Computed values

NbRh3In2 (P4/mmm) was studied in HSE03, where its V/N equals 16 Å³/atom. Within MACE-MPA-0 (machine-learned potential), NiCaCN (P4/nmm, tetragonal) is found to have a V/N of 11 Å³/atom. ordered BaS0.5Se0.5 (P4/mmm, tetragonal) was studied in GGA-PBEsol, where its V/N equals 33 Å³/atom. Zn2AuZr (P4/mmm, tetragonal) was studied in PET-OMAD-S (machine-learned potential), where its V/N equals 17 Å³/atom. Within r2SCAN meta-GGA, Ta3WO6 (R3) is found to have a V/N of 11 Å³/atom. When NiB (Cmcm) is measured, the volume is 8.02 Å³/atom (diffraction). Within GGA-PBEsol, NiB (nickel monoboride) (Pnma, orthorhombic) is found to have a V/N of 8 Å³/atom. V3Ta2TiN6 (P3m1, trigonal) was studied in r2SCAN meta-GGA, where its V/N equals 10 Å³/atom. In3Ir2Zr3 (P-62m, hexagonal) was studied in r2SCAN meta-GGA, where its V/N equals 20 Å³/atom. CuMoNbTi (F-43m, cubic) was studied in HSEsol, where its V/N equals 15 Å³/atom. Sn3Fe6Si2Ge (Immm, orthorhombic) was studied in HSE06 hybrid DFT, where its V/N equals 13 Å³/atom. Te5Se3O16 (Pm, monoclinic) was studied in rVV10, where its V/N equals 16 Å³/atom. Within HSE06 hybrid DFT, AuIn5 (P4/mmm) is found to have a V/N of 25 Å³/atom. Within GGA-PBEsol, ordered Cd0.5Zn0.5In2O4 (R3m, rhombohedral) (-0.8% (0001) biaxial strain) is found to have a V/N of 13 Å³/atom. TaCoNi (Imma) was studied in r2SCAN meta-GGA, where its V/N equals 12 Å³/atom. ordered PtSe1.5Te0.5 (P3m1, trigonal) ([1-100] axis strained uniaxially by -1%) was studied in HSE06+D3(BJ), where its V/N equals 20 Å³/atom. NiNbTi (I4mm, tetragonal) was studied in AM05, where its V/N equals 15 Å³/atom. Experiment gives Ba2MgWO6 (Fm-3m) a volume of 13.32 Å³/atom (diffraction). Within r2SCAN meta-GGA, double perovskite Ba2MgWO6 (Fm-3m) is found to have a V/N of 13 Å³/atom. Within HSE06 hybrid DFT, LaAl (P21/m) is found to have a V/N of 30 Å³/atom. zinc-blende GeC (F-43m) was studied in r2SCAN meta-GGA, where its V/N equals 12 Å³/atom. Within SCAN0, Sc2InAl3N6 (P-3m1) (-0.8% biaxial strain in the (0001) plane) is found to have a V/N of 10 Å³/atom. TaSi (Cmcm) was studied in OFR2, where its V/N equals 15 Å³/atom. MgAgAs-type PtTiGe ([001] axis strained uniaxially by +1%) was studied in PET-OMat-S (machine-learned potential), where its V/N equals 18 Å³/atom. Au3Pt2 (R-3m, rhombohedral) was studied in MACE-MPA-0 (machine-learned potential), where its V/N equals 17 Å³/atom. Ga2Au2ScY (P-3m1, trigonal) was studied in GGA-PBEsol, where its V/N equals 19 Å³/atom. IrIn2 (C2/m) (+4.5% biaxial strain in the (001) plane) was studied in r2SCAN meta-GGA, where its V/N equals 21 Å³/atom. Within AM05, CuAgBa2As2 (P-6m2, hexagonal) is found to have a V/N of 26 Å³/atom. ordered Hg0.2Cd0.8Se0.2Te0.8 (R3m, rhombohedral) was studied in PET-OMAD-S+D3(BJ) (machine-learned potential), where its V/N equals 32 Å³/atom. Within GFN1-xTB (tight binding), NbTiSe4 (P2/m, monoclinic) (+2% (001) biaxial strain) (remark: doubtful: it relaxed to a cell whose proportions differ from the given one's by over 8%) is found to have a V/N of 18 Å³/atom. PbSr6O8 (Fm-3m, cubic) was studied in MACE-MPA-0 (machine-learned potential), where its V/N equals 18 Å³/atom. Ni3PdSi4 (Amm2, orthorhombic) was studied in SevenNet-0 (machine-learned potential), where its V/N equals 12 Å³/atom. ordered ScSe0.75S0.25 (Pm-3m, cubic) was studied in GGA-PBEsol, where its V/N equals 19 Å³/atom. Within r2SCAN meta-GGA, ZrCa6Se8 (Fm-3m, cubic) is found to have a V/N of 27 Å³/atom.